Compound	Symmetry	Case	Method	Remark	Result	lab value
barium mercury sulfide (Ba2HgS5)	#62	-	r²SCAN0	-	enthalpy of formation -1.44 eV/atom	-
Lu-Au compound LuAu2	#139	-	PBE	-	enthalpy of formation -0.85 eV/atom	-
demicheleite-(Cl) (bismuth sulfide chloride)	#62	on the r2SCAN+rVV10 structure	G0W0 and the Bethe-Salpeter equation, for the lowest exciton, which may be dark or indirect	estimated for the indirect exciton, with the direct one at 2.71 eV	theoretical optical band gap energy 2.63 eV	band gap = 1.9 eV (powder)
fluorite terbium dioxide	-	4f electrons in the valence	BLYP	in its own antiferromagnetic order	magnetic moment 0.00 μB/atom	-